First-principles data

Crystal, Symmetry, System, Functional, Remark, Result, experimental value
Ag4CuNiSn2, Pm, "-3.6% biaxial strain in the (001) plane, other dimensions held", DFT (PBE), -, electronic density of states near the Fermi level (within about 0.2 eV) 0.371 states/eV per atom; energy relative to the unstrained structure 32.70 meV atom⁻¹; average of the two in-plane principal stresses (tension taken as positive) -9.044 GPa, -
Ti2AlCu, P4mm, -, DFT (PBE), -, electronic density of states near the Fermi level (within about 0.2 eV) 0.777 states/eV per atom; average Fermi velocity 2.550 10⁵ m/s, -
CsGaRe2O6, P4/mmm, +3.38% shear strain between [100] and [001], DFT (PBE), -, electronic density of states near the Fermi level (within about 0.2 eV) 0.568 states/eV per atom; degree of spin polarisation around EF -14.62 %; maximum atom-resolved spin moment 0.103 μB, -
hexagonal TiB2, -, -, DFT (PBE), -, "electronic density of states near the Fermi level (within about 0.2 eV) 0.130 states/eV per atom; direction-averaged Drude plasma frequency 3.632 eV; ħω_p,ab 3.728 eV; Drude plasma energy ħω_p along the c axis 3.432 eV; bulk resistivity × MFP, directional mean 22.51 10⁻¹⁶ Ω m²; (ρλ)_ab 20.78 10⁻¹⁶ Ω m²", -
tetrataenite (NiFe), -, -, DFT (PBEsol), -, electronic density of states near the Fermi level (within about 0.2 eV) 0.621 states/eV per atom; average Fermi velocity 4.495 10⁵ m/s; degree of spin polarisation around EF -34.94 %; maximum atom-resolved spin moment 2.562 μB, "Fe0.5Ni0.5 (alloy, Fm-3m): ordered moment 2.54 μB (single crystal, for Fe, 300 K, disordered, neutron scattering)"
AgAl, P3m1, on the lattice of CoAl, DFT (PBEsol), -, "electronic density of states near the Fermi level (within about 0.2 eV) 0.233 states/eV per atom; average Fermi velocity 7.360 10⁵ m/s; direction-averaged Drude plasma frequency 6.565 eV; ħω_p,ab 6.498 eV; Drude plasma energy ħω_p along the c axis 6.698 eV; bulk resistivity × MFP, directional mean 11.39 10⁻¹⁶ Ω m²", -
InPbS2, P4/mmm, -, AM05, -, electronic density of states near the Fermi level (within about 0.2 eV) 0.290 states/eV per atom; average Fermi velocity 6.238 10⁵ m/s, -
D022 TaAl3, I4/mmm, -, r2SCAN meta-GGA, -, electronic density of states near the Fermi level (within about 0.2 eV) 0.134 states/eV per atom; G_VRH 115.9 GPa; modulus of elasticity (Hill average) 273.7 GPa; elastic stiffness c11 270.7 GPa; elastic stiffness c12 102.9 GPa; elastic stiffness c13 59.72 GPa, -
SbNiO3, P4mm, -, PW91, -, electronic density of states near the Fermi level (within about 0.2 eV) 0.397 states/eV per atom, -
LaY4P5, R-3m, -, r2SCAN meta-GGA, -, electronic density of states near the Fermi level (within about 0.2 eV) 0.072 states/eV per atom, -
Cr2AlC MAX phase, P63/mmc, -, DFT (PBEsol), -, electronic density of states near the Fermi level (within about 0.2 eV) 0.805 states/eV per atom, -
RhCo, R-3m, -, DFT (PBEsol), -, electronic density of states near the Fermi level (within about 0.2 eV) 1.530 states/eV per atom; average Fermi velocity 3.595 10⁵ m/s; degree of spin polarisation around EF -16.38 %; maximum atom-resolved spin moment 1.718 μB, -
TaNbCN, P4/mmm, +3% uniaxial strain along [001], DFT (PBEsol), -, electronic density of states near the Fermi level (within about 0.2 eV) 0.397 states/eV per atom; average Fermi velocity 8.128 10⁵ m/s, -
Au, Im-3m, -, DFT (PBE), -, electronic density of states near the Fermi level (within about 0.2 eV) 0.292 states/eV per atom; average Fermi velocity 13.76 10⁵ m/s; elastic stiffness c11 133.8 GPa; elastic stiffness c12 143.1 GPa; elastic stiffness c44 55.50 GPa, -
hexagonal MgB2, -, -, DFT (PBE), -, "electronic density of states near the Fermi level (within about 0.2 eV) 0.235 states/eV per atom; average Fermi velocity 8.336 10⁵ m/s; direction-averaged Drude plasma frequency 7.045 eV; ħω_p,ab 7.165 eV; Drude plasma energy ħω_p along the c axis 6.798 eV; bulk resistivity × MFP, directional mean 9.061 10⁻¹⁶ Ω m²", "plasma energy 6.3 eV (roughly, along c, from the spectral weight below 1.7 eV, at room temperature, by ellipsometry and reflectivity, on a single crystal), plasma energy 6.3 eV (in the basal plane, 295 K, ellipsometry and reflectivity)"
TaC, P63mc, -, r2SCAN meta-GGA, doubtful, electronic density of states near the Fermi level (within about 0.2 eV) 0.340 states/eV per atom, -
TiZrCu, I4mm, on the lattice of HfZrCu, DFT (PBEsol), -, electronic density of states near the Fermi level (within about 0.2 eV) 0.664 states/eV per atom; average Fermi velocity 3.132 10⁵ m/s, -
HfTaSe4, C2/m, "-3% biaxial strain in the (001) plane, other dimensions held", DFT-LDA, -, electronic density of states near the Fermi level (within about 0.2 eV) 0.354 states/eV per atom, -
Ti3Co3Ge2Si, P-6, -, DFT (PBEsol), -, electronic density of states near the Fermi level (within about 0.2 eV) 0.775 states/eV per atom, -
NaSn2As2, R-3m, at 1 GPa, DFT (PBE), -, electronic density of states near the Fermi level (within about 0.2 eV) 0.334 states/eV per atom, -
MoIrSi, F-43m, -, r2SCAN meta-GGA, -, electronic density of states near the Fermi level (within about 0.2 eV) 0.737 states/eV per atom, -
TaW6, I4/mmm, +1.5% biaxial strain in the (001) plane, rVV10, -, electronic density of states near the Fermi level (within about 0.2 eV) 0.365 states/eV per atom, -
Na2NF, P-6m2, at 5 GPa, DFT (PBE), -, electronic density of states near the Fermi level (within about 0.2 eV) 0.254 states/eV per atom, -
Ti4CN3, Pm-3m, -, DFT (PBEsol), -, electronic density of states near the Fermi level (within about 0.2 eV) 0.361 states/eV per atom, -
C15 ScAl2, Fd-3m, -, DFT (PBEsol), -, electronic density of states near the Fermi level (within about 0.2 eV) 0.616 states/eV per atom, -
WP, F-43m, -, TPSS, -, electronic density of states near the Fermi level (within about 0.2 eV) 1.379 states/eV per atom; average Fermi velocity 3.512 10⁵ m/s, -
Hf4CN3, Pm-3m, -, DFT (PBEsol), -, electronic density of states near the Fermi level (within about 0.2 eV) 0.265 states/eV per atom; G_VRH 187.2 GPa; modulus of elasticity (Hill average) 460.6 GPa; elastic stiffness c11 614.4 GPa; elastic stiffness c12 119.6 GPa; elastic stiffness c44 155.1 GPa, -
Cr2Tl, I4/mmm, +0.5% uniaxial strain along [001], DFT (PBE), -, electronic density of states near the Fermi level (within about 0.2 eV) 0.972 states/eV per atom; average Fermi velocity 2.901 10⁵ m/s; energy relative to the unstrained structure 0.037 meV atom⁻¹; uniaxial stress σ (positive in tension) 0.269 GPa, -
ThCr2Si2-type BaPd2As2, I4/mmm, -, SCAN, -, electronic density of states near the Fermi level (within about 0.2 eV) 0.407 states/eV per atom, -
BaSrHfTaO6, F-43m, -, r2SCAN+rVV10, -, electronic density of states near the Fermi level (within about 0.2 eV) 0.207 states/eV per atom, -
Sc3W3Sb2, Amm2, at 2 GPa, revPBE, -, electronic density of states near the Fermi level (within about 0.2 eV) 0.824 states/eV per atom, -
NiCu2Al, P2/m, "+3.6% biaxial strain in the (010) plane, other dimensions held", DFT-LDA, -, electronic density of states near the Fermi level (within about 0.2 eV) 0.443 states/eV per atom; average Fermi velocity 5.365 10⁵ m/s; energy relative to the unstrained structure 33.74 meV atom⁻¹; average of the two in-plane principal stresses (tension taken as positive) 12.12 GPa, -